MACE-MPA-0 (machine-learned potential) gives Ga₃AlAs₄ (Cm, no. 8) ((001)-plane biaxial strain: -0.5%) a V/N of 23.4 Å3/atom.

PBE gives SrZnVO₄ (I4mm, no. 107) a density of states N(E) averaged over approximately EF ± 0.2 eV of 0.501 states/eV per atom, a near-EF spin polarization of 77.48 % and a largest single-site spin moment (m_max) of 0.512 μ_B.

PBEsol gives YLuZr₂O₇ (Imma, no. 74) an electron effective mass m* of 0.61 mₑ.

PBE predicts that MgCdZn₂O₄ (Cm, no. 8) ((001)-plane biaxial strain: +1%) has an electron effective mass m* of 0.16 mₑ.

PBE predicts that wurtzite indium(III) nitride (P6₃mc, no. 186) has an elastic modulus C44 of 46.53 GPa, a Poisson's ratio (Voigt–Reuss–Hill average) of 0.304, an empirically predicted hardness HV of 7.704 GPa, an aggregate compressional wave velocity VP of 5.295 km s⁻¹, a transverse sound velocity vt of the polycrystalline aggregate of 2.808 km s⁻¹ and a ΘD (elastic) of 366.8 K. Experimentally, InN (P63mc) has a Knoop hardness of 1140 kgf/mm² (wurtzite) and a Debye temperature of 660 K (calorimetric, fit over narrow temperature range, heat capacity Debye fit). Experimentally, InN (P63mc) has a C44 of 55 GPa (film, grazing-incidence inelastic x-ray scattering).

vdW-DF-C09 gives calcite-type VBO3 (R-3c) (spins alternating (0001) planes) a net magnetic moment μ of 0.00 Bohr magnetons per atom. Measurements on VBO3 (R-3c) find a saturation moment per atom of 0.362 μB (single crystal, static magnetisation).

r2SCAN gives CaTiO₂S (P3m1, no. 156) a calculated direct gap Eg,dir of 2.220 eV.

SevenNet-0 (machine-learned potential) gives szomolnokite (H₂FeSO₅) (sheared by +2.25% between the [100] and [010] axes) (remark: not the ground state) an E(ε) − E(0) of 0.395 meV per atom and a τ_shear of 0.530 GPa.

PET-OMat-S+D3(BJ) (machine-learned potential) predicts that AlB5N5As (Cm) (remark: without LO-TO splitting) has an ω_max(Γ) of 1409 cm-1.

PBE gives Cs2RbTaO8 (I-42m) (remark: doubtful: it includes the strain energy of another functional's geometry) a ΔHf of -1.37 eV/atom.

revPBE+D3(BJ) predicts that GaAl₄As₄Bi (R3m, no. 160) (remark: doubtful: it includes the strain energy of another functional's geometry) has a ΔHf of -0.21 eV/atom.

PBEsol predicts that TiAlCu₂ (P4mm, no. 99) has a ρλ figure of merit for basal-plane transport of 10.89 10⁻¹⁶ Ω m² and a ρλ along the c-axis of 8.836 10⁻¹⁶ Ω m².

PBEsol predicts that Co₃Pd₂ (I4/mmm, no. 139) (FM spin arrangement) has a V/N of 12.2 Å3/atom.

PET-OMat-S (machine-learned potential) gives Zr₂NbN₃ (Immm, no. 71) a V/N of 11.7 Å3/atom.

PBE gives BaSrMn2O5 (Pmc21) (spins alternating (010) planes) a V/N of 13.6 Å3/atom.

r2SCAN gives CsLaZr2O6 (Amm2) (-1% uniaxial strain along [010]) a V/N of 14.6 Å3/atom.